Calculated properties

Experiment gives Kr (solid, Fm-3m) at ambient pressure a band gap of 11.62 eV (4.2 K, exciton absorption series limit). HSEsol gives Kr (P63/mmc) (at 8 GPa) a computed minimum vertical band gap of 9.043 eV and a hole eff. mass (directional harmonic avg.) of 1.033 m0. When In0.6Al0.4P (alloy, P63mc) is measured, the band gap is 2.23 eV (nanostructure, 300 K, photoluminescence). HSE06 hybrid DFT gives ordered In0.6Al0.4P (No. 160) a computed minimum vertical band gap of 2.051 eV. HSE06 hybrid DFT predicts that HgPbCaO2Cl2 (No. 8) has a computed minimum vertical band gap of 3.939 eV, a polycrystalline shear modulus in the Voigt-Reuss-Hill approximation of 16.96 GPa, a polycrystalline Young's modulus (Hill) of 45.03 GPa, a ν_VRH of 0.328, a longitudinal sound velocity v_l (polycrystalline) of 3.270 km/s and a transverse acoustic velocity v_T in polycrystalline form of 1.656 km/s. sX-LDA gives W3S2Se4 (P3m1) a computed minimum vertical band gap of 1.073 eV. HSE03 predicts that GaCuOSe (No. 156) (10 GPa) has a computed minimum vertical band gap of 0.702 eV. HSE06 hybrid DFT gives Ga6NP5 (No. 156) (under biaxial strain of +0.5% in the (0001) plane) a computed minimum vertical band gap of 0.448 eV. HISS predicts that CSe2 (No. 136) (2 GPa) has a computed minimum vertical band gap of 2.785 eV. HSE06 hybrid DFT gives AuCuTl2I6 (No. 139) (at the lattice parameters of Cs2CuAuI6) a computed minimum vertical band gap of 1.531 eV. sX-LDA predicts that Ba2Sr2Se3Te (Pmmm) (+1% biaxial strain in the (001) plane) has a computed minimum vertical band gap of 2.254 eV. GLLB-SC predicts that SnBa2Te3 (No. 15) has a computed minimum vertical band gap of 2.946 eV. r2SCAN+D3(BJ)-ATM+SOC predicts that C12H10P2Te2 (P1) has a computed minimum vertical band gap of 1.191 eV. GW (G0W0 from r2SCAN) predicts that C6Br6 (P21/c) (on the lattice of C6I6) has a computed minimum vertical band gap of 5.320 eV. In experiments on BaO (NaCl type, Fm-3m) at ambient pressure, the smallest direct gap is 3.98 eV (single crystal, 2 K, direct gap at X point). HSE06 hybrid DFT gives NiAs-type BaO (P63/mmc) (at 8 GPa) a computed minimum vertical band gap of 3.801 eV. Experiment gives unstrained HfSe2 (1T, P-3m1) a smallest direct gap of 2.02 eV (reflectivity). DFT-LDA gives 1T-HfSe2 (uniaxial strain ∥ [0001]: +1.5%) (remark: doubtful: the gap is so narrow that the bands may be crossed or inverted) a computed minimum vertical band gap of 1.179 eV. HSE06+D3(BJ) gives SbS2 (C2/m) a computed minimum vertical band gap of 2.094 eV. HISS predicts that Na2SiMoN4 (No. 82) (under biaxial strain of +1.5% in the (001) plane) has a computed minimum vertical band gap of 4.232 eV. evGW@r2SCAN predicts that CFN (No. 59) has a computed minimum vertical band gap of 11.48 eV. GGA-PBEsol gives ordered Mg0.2Zn0.8S0.2Se0.8 (No. 119) (at the lattice parameters of CdZn4SSe4) a computed minimum vertical band gap of 1.495 eV. HSE06 hybrid DFT gives ordered Zn0.5Cd0.5P4 (No. 2) (at the lattice parameters of ZnCdAs8) a computed minimum vertical band gap of 1.579 eV. rev-vdW-DF2 predicts that ordered Li3Pb2Ta0.5Nb0.5N4 (No. 5) has a computed minimum vertical band gap of 1.783 eV. When Si (Fd-3m) is measured, the smallest direct gap is 3.4 eV (298 K, at Γ). DFT-LDA gives hexagonal diamond Si (P63/mmc) a computed minimum vertical band gap of 1.002 eV. GGA-PBEsol gives NbNa3S2Se2 (No. 35) a computed minimum vertical band gap of 2.666 eV. Measurements on MgTe (F-43m) at ambient pressure find a band gap of 3.6 eV. GGA-PBEsol gives zinc-blende MgTe (1.5 GPa) a computed minimum vertical band gap of 2.520 eV. Experiment gives Al0.6Ga0.4N (alloy, P63mc) a band gap of 5.0 eV (film, 10 K, band-edge photoluminescence peak). revTPSS predicts that ordered Al0.6Ga0.4N (No. 119) has a computed minimum vertical band gap of 2.820 eV. HSE06@PBE predicts that ordered Mg0.75Zn0.25Ge0.5Si0.5O3 (No. 1) has a computed minimum vertical band gap of 5.265 eV. As measured, SiO2 (P42/mnm) has an optical gap of 8.75 eV (single crystal, 290 K, optical absorption threshold). PBE0 gives SiO2 (C2/m) a computed minimum vertical band gap of 8.914 eV. HSE06@PBE predicts that Sn4HfSe10 (No. 164) ((0001)-plane biaxial strain: +1%, cell clamped out of plane) has a computed minimum vertical band gap of 1.620 eV. HSE06+D3 gives C4Cl6Ge2O4Ru (No. 14) (2 GPa) a computed minimum vertical band gap of 4.421 eV. HSE06 hybrid DFT predicts that ordered CuIn0.25Ga0.25Al0.5S2 (No. 38) (+2% strain along the [100] axis, no transverse cell relaxation) has a computed minimum vertical band gap of 1.836 eV. HSE12+SOC gives C3H3ClN2O3 (No. 11) a computed minimum vertical band gap of 4.655 eV and a hole eff. mass (directional harmonic avg.) of 3.101 m0. rev-vdW-DF2 gives CuC2N3 (No. 63) ([001]–[100] shear strain: +1.2%) a computed minimum vertical band gap of 2.360 eV. HSE06 hybrid DFT gives AgCsS3 (No. 15) a computed minimum vertical band gap of 2.750 eV and a hole eff. mass (directional harmonic avg.) of 3.164 m0.